Computed values

Task: estimate the DFT (PBEsol) result for a (100) slab of tetragonal CoFeNi (I4mm) (6.1-Å-thick slab).
Answer: ⟨dNN⟩ 2.371 angstrom, z_max − z_min of the slab's atomic positions 4.751 angstrom and minimum nearest-neighbour distance 2.320 angstrom

Task: estimate the DFT (PBE) result for hexagonal C2SiW (P6_3mc).
Answer: frequency of the lowest Γ-point optical mode (negative values denote imaginary frequencies) 51.98 cm-1

Q: What does PET-OMAD-S (machine-learned potential) give for Si-site In in alpha-ThSi2-type lanthanum disilicide (site fraction 1/20)?
A: The substitutional energy is 0.32 eV.

Q: What does DFT (r2SCAN) give for a (100) slab of orthorhombic GeNiPd (Pmn2_1) (5.8-Å-thick slab)?
A: The workfunction is 4.70 eV.

Q: What does DFT (PBE) give for La substituting for Y (site 2 of 2) in cubic Y2O3 (Ia-3) (1 in 16)?
A: The substitutional energy is 0.63 eV.

Task: estimate the DFT (LDA) result for the (10-10) surface of wurtzite MgTe (P63mc) (16.0 Å film) (remark: doubtful: it includes the strain energy of another functional's geometry).
Answer: γ_surf 0.38 J m⁻²

Task: estimate the revPBE result for HfWCN (P3m1).
Answer: DOS near EF (about ±0.4 eV) 0.371 states/eV per atom

Q: What does DFT (r2SCAN) give for N-site C (site 6 of 8) in monoclinic ordered Ge0.5Si2.5N4 (Pm) (site fraction 1/24)?
A: The substitutional energy is 3.41 eV.

Q: What does DFT (PBEsol) give for monoclinic AlGaLu2O6 (Cm)?
A: The density ρ is 7.731 g/cm^3, the ⟨dNN⟩ is 1.970 angstrom, the unit-cell parameter a is 11.26 angstrom, the unit cell dimension b is 3.147 angstrom, the c lattice constant is 6.791 angstrom and the ∠(a, c) of the conventional cell is 104.4 °.

Task: estimate the DFT (LDA) result for tetragonal InLiO (P4/mmm).
Answer: DOS near EF (about ±0.2 eV) 0.145 states/eV per atom

Task: estimate the DFT (PBE) result for monoclinic Pb3SSeSn2Te3 (C2) (remark: doubtful: it includes the strain energy of another functional's geometry).
Answer: ΔHf -0.37 eV/atom

Experiment gives CdTe (F-43m) an ionisation energy of 5.9 eV (photoemission threshold).
Q: What does DFT (r2SCAN) give for a (10-10) slab of wurtzite cadmium telluride (P6_3mc) (12.1-Å-thick slab)?
A: The ionization energy is 5.54 eV.

In experiments on unstrained Sb2Se2Te (hexagonal, R-3m), a = 4.12, c = 29.5 Å (single crystal, approximate, end of single-phase solid solution range).
Task: estimate the PBE+D3(BJ) result for rhombohedral Sb2Se2Te (R-3m) (at a (0001) biaxial strain of +1%, indices referred to the ordered structure's axes).
Answer: unit-cell parameter a 4.150 angstrom and c lattice constant 28.27 angstrom

Task: estimate the DFT (r2SCAN) result for AgPt3Au2 (C2).
Answer: avg. distance from Ag to its 12 NNs 2.849 angstrom and avg. distance from Pt to its 12 NNs 2.840 angstrom

Experimentally, bulk TiO2 (rutile, P42/mnm) has a band gap of 3.1 eV (nominal reported gap).
Q: What does DFT (PBE) give for a (100) slab of rutile (titanium dioxide) (9.2-Å-thick slab)?
A: The calculated band gap is 2.39 eV.

Task: estimate the DFT (PBEsol) result for a (001) slab of orthorhombic Mg2O3Zn (Immm) (9.0-Å-thick slab).
Answer: γ_surf 2.19 J m⁻²

Q: What does DFT (PBEsol) give for a neutral Te vacancy (next to 3 Ge and 3 Te) in rhombohedral GST124 (R-3m) (28 atoms/cell)?
A: The mean outward NN displacement Δr around the defect is 0.000 angstrom and the largest displacement of a host atom is 0.143 angstrom.

Q: What does PET-OMAD-S (machine-learned potential) give for a neutral Si-on-Ta antisite defect in rhombohedral C2SiTa (R3m) (28-atom simulation cell, with respect to the elemental phases)?
A: The formation energy E_f is -0.01 eV.

Q: What does DFT (LDA) give for a neutral Cu vacancy in tetragonal CaCuF4 (I4/mcm) (24 atoms/cell) (remark: doubtful: the moment doesn't fit the electron count, so bands are partly filled on this k-mesh)?
A: The M_tot per cell is 1.108 μB and the largest local magnetic moment (spin contribution) is 0.399 μB.

When Si0.8Ge0.2 (alloy, amorphous) is measured, the optical gap is 1.62 eV (film, hydrogenated (a-Si1-xGex:H), glow discharge).
Task: estimate the DFT (r2SCAN) result for GeSi4 (R-3m).
Answer: calculated largest energy gap near the Fermi level 0.736 eV and calculated energy of the lowest unoccupied state relative to the highest occupied state 0.736 eV

Task: estimate the DFT (PBEsol) result for trigonal GeSi2 (P3m1).
Answer: calculated minimum direct energy gap 1.060 eV

Task: estimate the LAK result for a 2D slab of tetragonal lead(II) oxide (4-layer stack).
Answer: conduction band minimum below the vacuum level 2.36 eV

Q: What does r2SCAN+D3(BJ) give for Na2Be2O3 (P21/c)?
A: The ΔHf is -2.36 eV/atom.

Q: What does MS2 give for a neutral Si vacancy (site 1 of 4) in monoclinic Ge2Si (Pm) (24 atoms/cell)?
A: The calculated energy of the lowest unoccupied state relative to the highest occupied state is 0.000 eV.

Task: estimate the DFT (PBEsol) result for monoclinic ordered Ge0.125Si0.875 (Cm).
Answer: unit-cell parameter a 14.34 angstrom, unit cell dimension b 3.849 angstrom, c lattice constant 6.652 angstrom, density ρ 2.749 g/cm^3, ⟨dNN⟩ 2.353 angstrom and avg. distance from Ge to its 4 NNs 2.386 angstrom

Q: What does PW91 give for a (010)-oriented slab of Ga8PtZn (thickness ≈ 12 Å, indices referred to the ordered cell, Al substituted for the outermost Ga)?
A: The DOS near EF (about ±0.2 eV) is 0.392 states/eV per atom.

Task: estimate the DFT (PBEsol) result for a (11-20) slab of hexagonal HfScSi (P6_3/mmc) (4.7-Å-thick slab).
Answer: workfunction 3.29 eV

Q: What does PBE+D3(BJ) give for a neutral Te vacancy in Mo2S2SeTe (P3m1) (24-atom cell, from the pure elements)?
A: The formation energy E_f is 1.91 eV.

Experiment gives GaAs (F-43m) a volume of 22.59 Å³/atom (diffraction).
Q: What does DFT (PBEsol) give for 2H-gallium arsenide?
A: The atomic volume is 23.0 Å³ per atom.

Task: estimate the rev-vdW-DF2 result for a neutral Cd-on-Hg antisite (site 1 of 4) in CdHg3Te4 (Pmm2) (32-atom cell, from the pure elements) (remark: doubtful: it includes the strain energy of another functional's geometry).
Answer: formation energy E_f -0.61 eV

Q: What does DFT (LDA) give for a sheet of VS2 (P-3m1) (4 layers)?
A: The cleaving energy is 0.31 J m⁻².

Task: estimate the DFT (PBE) result for Zr-site Sc (next to 2 Al, 3 Pb and 6 Zr) in hexagonal AlPbZr4 (P-6m2) (site fraction 1/24) (remark: doubtful: it includes the strain energy of another functional's geometry).
Answer: substitutional energy -0.23 eV